{"formula": "rhombohedral antimony", "sg": "R-3m", "case": "+0.75% equibiaxial strain in (0001)", "xc": "PET-MAD-S 1.6 (machine-learned potential)", "ΔE vs. the undeformed cell [meV/atom]": 0.799, "average of the two in-plane principal stresses (tension taken as positive) [GPa]": 0.562}
{"formula": "La2ScAlO6", "sg": "P4/mmm", "case": "external pressure of 8 GPa", "xc": "CHGNet 0.3.0 (machine-learned potential)", "volume per atom [Å3/atom]": 11.8}
{"formula": "VFe2Co", "sg": "P4/mmm", "case": "uniaxial strain ∥ [100]: +1.5%", "xc": "DFT (PBEsol)", "remark": "doubtful", "lattice constant c [angstrom]": 5.413, "mass density [g cm⁻³]": 8.219, "⟨dNN⟩ [angstrom]": 2.442, "shortest center-to-vertex distance in the Co coordination polyhedron [angstrom]": 2.444, "longest Co bond length in the first coordination shell [angstrom]": 2.906, "average lateral strain [%]": -0.538}
{"formula": "Zn4SSe2Te", "sg": "Pmm2", "xc": "DFT (PBEsol)", "calculated direct band gap [eV]": 1.047}
{"formula": "AlPN2", "sg": "P-6m2", "xc": "HSE06 hybrid DFT", "calculated E_gap [eV]": 0.00}
{"formula": "NbW2MoS8", "sg": "Pmm2", "case": "+3% biaxial (010) strain at constant perpendicular cell length", "xc": "PBE+D3(BJ)", "electronic density of states near the Fermi level (within about 0.4 eV) [states/eV per atom]": 0.230, "ΔE vs. the undeformed cell [meV/atom]": 25.16, "average of the two in-plane principal stresses (tension taken as positive) [GPa]": 7.473}
{"formula": "C (carbon)", "case": "2D form", "xc": "GFN1-xTB (tight binding)", "remark": "without LO-TO splitting", "top zone-centre optical mode [cm⁻¹]": 1504}
{"formula": "KCo2In9", "sg": "P6/mmm", "case": "+3% equibiaxial strain in (10-10)", "xc": "DFT (PBEsol)", "volume per atom [Å3/atom]": 23.7, "experimental value": "unstrained KCo2In9 (P6/mmm): volume = 23.63 Å³/atom (293 K, diffraction)"}
{"formula": "W3MoO12", "sg": "P4/mmm", "xc": "HSE06@PBE", "calculated direct band gap [eV]": 1.856}
{"formula": "ScLiSTe", "sg": "Pmm2", "xc": "PET-OMAD-S (machine-learned potential)", "volume per atom [Å3/atom]": 21.7}
{"formula": "Al3PAs2", "sg": "P3m1", "case": "+2.4% biaxial strain in the (0001) plane", "xc": "PET-OMAD-S (machine-learned potential)", "ΔE vs. the undeformed cell [meV/atom]": 11.97, "average of the two in-plane principal stresses (tension taken as positive) [GPa]": 3.527}
{"formula": "ordered Sn0.5Si0.5O2", "sg": "Cmmm", "case": "uniaxial strain ∥ [100]: +1.6%", "xc": "DFT (PBEsol)", "remark": "without LO-TO splitting", "top zone-centre optical mode [cm⁻¹]": 814}
{"formula": "ordered In0.5Ga0.5N", "sg": "P-4m2", "xc": "DFT (PBEsol)", "incompressibility [GPa]": 158}
{"formula": "Mo2Si3C5", "sg": "P3m1", "xc": "MACE-MPA-0 (machine-learned potential)", "volume per atom [Å3/atom]": 11.4}
{"formula": "ReO3-type tungsten trioxide", "case": "+1% biaxial (001) strain at constant perpendicular cell length", "xc": "PBE0@PBE", "calculated E_gap [eV]": 2.73, "experimental value": "unstrained WO3 (P21/c): band gap = 2.6 eV (bulk)"}
{"formula": "Ga2Al2SiO8", "sg": "Cm", "xc": "DFT-LDA", "calculated direct band gap [eV]": 3.357}
{"formula": "PbCl2 (lead chloride)", "sg": "Cmce", "xc": "rev-vdW-DF2", "mass density [g cm⁻³]": 4.859, "⟨dNN⟩ [angstrom]": 2.908, "lattice parameter a [angstrom]": 4.407, "cell parameter along the b axis [angstrom]": 7.389, "⟨d⟩ from the Cl site to its 3 NNs [angstrom]": 2.917, "experimental value": "PbCl2 (cotunnite, Pnma): density = 5.85 g/cm³"}
{"formula": "NbIr2", "sg": "P6422", "case": "external pressure of 4.5 GPa", "xc": "DFT (PBE)", "volume per atom [Å3/atom]": 15.6}
{"formula": "ordered CdMnSe0.5Te1.5", "sg": "P3m1", "case": "uniaxial strain ∥ [1-100]: +1.5%", "xc": "DFT (PBE)", "lattice parameter a [angstrom]": 4.196, "lattice constant c [angstrom]": 13.62, "mass density [g cm⁻³]": 6.439, "⟨dNN⟩ [angstrom]": 2.884, "shortest center-to-vertex distance in the Mn coordination polyhedron [angstrom]": 2.767, "longest Mn bond length in the first coordination shell [angstrom]": 3.500}
{"formula": "ZrCuPb", "sg": "P63/mmc", "case": "+2.4% equibiaxial strain in (0001)", "xc": "PET-OMAD-S (machine-learned potential)", "volume per atom [Å3/atom]": 19.4}
{"formula": "ScNi5", "sg": "P6/mmm", "case": "uniaxial strain ∥ [0001]: -1.6%", "xc": "DFT (PBE)", "electronic density of states near the Fermi level (within about 0.2 eV) [states/eV per atom]": 0.984, "near-EF spin polarization [%]": -27.04, "largest single-site spin moment (m_max) [μB]": 0.398, "ΔE vs. the undeformed cell [meV/atom]": 3.143, "σ (uniaxial, tension positive) [GPa]": -4.641}
{"formula": "TiSiC2", "sg": "P63mc", "xc": "r2SCAN meta-GGA", "calculated direct band gap [eV]": 1.291}
{"formula": "TaNbCN", "sg": "P3m1", "case": "-0.5% equibiaxial strain in (0001)", "xc": "PET-OMat-S (machine-learned potential)", "volume per atom [Å3/atom]": 11.0}
{"formula": "ordered Ti0.5Zr0.5C", "sg": "P4/mmm", "xc": "DFT (PBE)", "electronic density of states near the Fermi level (within about 0.2 eV) [states/eV per atom]": 0.157, "mean magnitude of the group velocity on the Fermi surface [10⁵ m/s]": 4.975, "polycrystalline shear modulus in the Voigt-Reuss-Hill approximation [GPa]": 165.3, "VRH Young's modulus [GPa]": 399.4, "elastic stiffness coefficient c11 [GPa]": 442.6, "elastic stiffness coefficient c12 [GPa]": 133.8}